First-principles data

Ag2RhHfO5 [P2_1] by r2SCAN => atomic volume 12.7 Å3/atom
Cs2Pt [P6_3/mmc], no spin by r2SCAN => atomic volume 38.0 Å3/atom
Ta3Pt4C [R-3m] by r2SCAN => atomic volume 15.1 Å3/atom
Y2GaP [Cmcm] by r2SCAN => atomic volume 23.6 Å3/atom
(AsF3)(BF3) [P2_1] by r2SCAN+rVV10 => atomic volume 14.4 Å3/atom
Co2NbSi [Cmcm] by r2SCAN => atomic volume 12.5 Å3/atom
MoOBr2 [C2/m] by r2SCAN+U+rVV10 => atomic volume 22.8 Å3/atom
Sr2SnC3 [Fmmm] by r2SCAN+rVV10 => atomic volume 22.8 Å3/atom
Si2Sb3 [P-3m1] by r2SCAN+rVV10 => atomic volume 29.5 Å3/atom
La2PtP2O2 [P-42_1m], no spin by r2SCAN+rVV10 => atomic volume 19.1 Å3/atom
Cr2Cu5Ga3 [R3m] by r2SCAN => atomic volume 13.5 Å3/atom
La3RuIn [Pnma] by r2SCAN => atomic volume 32.3 Å3/atom
InCr2W2O3F9 [R32] by r2SCANh => atomic volume 13.3 Å3/atom
FeCoRhSbAs4 [Cmc2_1] by r2SCAN+rVV10 => atomic volume 17.0 Å3/atom
Mn4Si3 [I-43d] by r2SCAN => atomic volume 13.3 Å3/atom
Ag5TiS4 [P-1] by r2SCAN+rVV10 => atomic volume 19.5 Å3/atom
NbSn2Bi [C2/m] by r2SCAN+rVV10 => atomic volume 25.8 Å3/atom
Pd3InSi4 [P-1] by r2SCAN => atomic volume 17.2 Å3/atom
CoMnSe3 [Pmn2_1] by r2SCAN+rVV10 => atomic volume 18.6 Å3/atom
Y4B [Cmcm] by r2SCAN => atomic volume 27.0 Å3/atom
VPdSb2 [P-3m1] by r2SCAN+rVV10 => atomic volume 20.6 Å3/atom
Cs2KNiF6 [I4/mmm] by r2SCAN+U => atomic volume 17.8 Å3/atom
Cs3Cu2Br9 [R-3c] by r2SCAN => atomic volume 33.7 Å3/atom
AgCuCdGeSe4 [I-4] by r2SCAN+rVV10 => atomic volume 24.3 Å3/atom
Ti2NbAl2 [Imm2] by r2SCAN => atomic volume 16.6 Å3/atom
KYS2 [I4_1/amd] by r2SCAN => atomic volume 25.2 Å3/atom; vs lab value: KYS2 (R-3m): volume = 25.54 Å³/atom (293 K, diffraction)
Bi2ZrSnS6 [Cm] by r2SCAN+rVV10 => atomic volume 25.9 Å3/atom
Y2NbS5 [P-1] by r2SCAN+rVV10 => atomic volume 20.7 Å3/atom
V3PdAu2 [Pmmn] by r2SCAN => atomic volume 15.5 Å3/atom
TaFe2B4 [Immm] by r2SCAN => atomic volume 8.6 Å3/atom
Cd4BeO5 [P-421m] by r2SCAN => atomic volume 11.9 Å3/atom
CuTaO3 [P-1] by r2SCAN => atomic volume 15.0 Å3/atom